r²SCAN predicts that hexagonal NbSiC$_2$ (space group P6$_3$mc) has a volume of 12.3 Å³/atom. r²SCAN gives orthorhombic SnCaSb$_2$O$_8$ (space group Cmmm) a volume of 12.4 Å³/atom. GGA-PBEsol predicts that monoclinic ordered Ba$_2$Se$_{0.5}$S$_{2.5}$ (space group Cm) has a volume of 28.6 Å³/atom. HSE predicts that orthorhombic MoPAs (space group Cmc2$_1$) ((001) plane strained biaxially by -1.5%) has a volume of 15.2 Å³/atom. HSE gives monoclinic Sc$_4$PAsBi$_2$ (space group P2/m) (at a pressure of 1 GPa) a volume of 22.7 Å³/atom. HSE predicts that rhombohedral AuPd$_2$RhMg$_4$ (space group R$\bar{3}$m) (-1% uniaxial strain parallel to [0001]) has a volume of 15.8 Å³/atom. SevenNet-0 (machine-learned potential) gives monoclinic Ti$_3$TaSi$_2$Ge$_2$ (space group Pm) a volume of 15.5 Å³/atom. PET-OMat-S (machine-learned potential) gives Rb2CsKAg4Te4 (space group C2/m) a volume of 36.2 Å³/atom. GGA-PBEsol predicts that monoclinic V$_2$MgTe$_4$ (space group C2/m) has a volume of 24.6 Å³/atom. SevenNet-0+D3(BJ) (machine-learned potential) gives ThSeF2 (space group Pmmn) a volume of 17.4 Å³/atom. r²SCAN predicts that Mo3RhPt2 (space group P4/mmm) has a volume of 14.9 Å³/atom. HSE predicts that tetragonal Al$_3$Rh$_2$ (space group I4/mmm) has a volume of 13.6 Å³/atom. EAM (force field) predicts that orthorhombic NiPtMo$_2$ (space group Pmm2) has a volume of 14.8 Å³/atom. GGA-PBEsol gives LiBSe2 (space group I-42d) (at 4.5 GPa) a volume of 16.3 Å³/atom. GGA-PBEsol gives orthorhombic Ga$_3$InPSb$_2$As (space group Pmm2) a volume of 26.2 Å³/atom. r²SCAN predicts that rhombohedral Zn$_4$HgSeTe$_4$ (space group R3m) has a volume of 28.7 Å³/atom. MACE-MPA-0 (machine-learned potential) gives tetragonal ZnPd$_2$Ta (space group P4/mmm) a volume of 15.5 Å³/atom. SevenNet-0 (machine-learned potential) predicts that NaHS (space group I4/m) (+1.2% biaxial strain in the (001) plane) has a volume of 19.3 Å³/atom. GGA-PBEsol predicts that hexagonal AuLiGe$_2$ (space group P$\bar{6}$m2) has a volume of 31.3 Å³/atom. Experimentally, C5H3ClN2O2 (P1) at ambient pressure has a volume of 11.50 Å³/atom (100 K, diffraction). LDA predicts that C5H3ClN2O2 (space group P1) (at 2 GPa) has a volume of 9.4 Å³/atom. GGA-PBEsol predicts that Li2Al (space group Cmmm) has a volume of 16.0 Å³/atom. r²SCAN gives tetragonal AuNbTi (space group P4/nmm) (+0.8% uniaxial strain parallel to [100]) a volume of 17.3 Å³/atom. GGA-PBEsol predicts that cubic GaMn$_2$Cr (space group Fm$\bar{3}$m) ((001) plane strained biaxially by -1.2%) (remark: doubtful) has a volume of 11.2 Å³/atom. GGA-PBEsol predicts that CuPN2 (space group I-42d) has a volume of 9.5 Å³/atom. As measured, Ca4Al6O13 (I-43m) has a volume of 15.12 Å³/atom (diffraction). LDA gives sodalite-type tetracalcium trialuminate a volume of 14.3 Å³/atom. N12 predicts that monoclinic ZnMgCd$_4$Se$_5$Te (space group Cm) ((001) plane strained biaxially by -2%) has a volume of 27.5 Å³/atom. r²SCAN gives Cu2InAlSeS3 (space group P1) a volume of 20.5 Å³/atom. GGA-PBEsol predicts that Pd2AgZn (space group Fm-3m) has a volume of 14.7 Å³/atom. GGA-PBEsol gives orthorhombic Pb$_2$Sn$_2$CGe$_3$ (space group Pmm2) a volume of 26.4 Å³/atom. MACE-MPA-0 (machine-learned potential) gives hexagonal Zn$_5$Au (space group P$\bar{6}$2m) ((0001) plane strained biaxially by -1%) a volume of 15.1 Å³/atom. When VO2 (P42/mnm) is measured, the volume is 9.77 Å³/atom (diffraction). GAM predicts that rutile vanadium dioxide (space group P4$_2$/mnm) has a volume of 10.2 Å³/atom. OFR2 gives hexagonal VScB$_4$ (space group P6/mmm) a volume of 8.8 Å³/atom.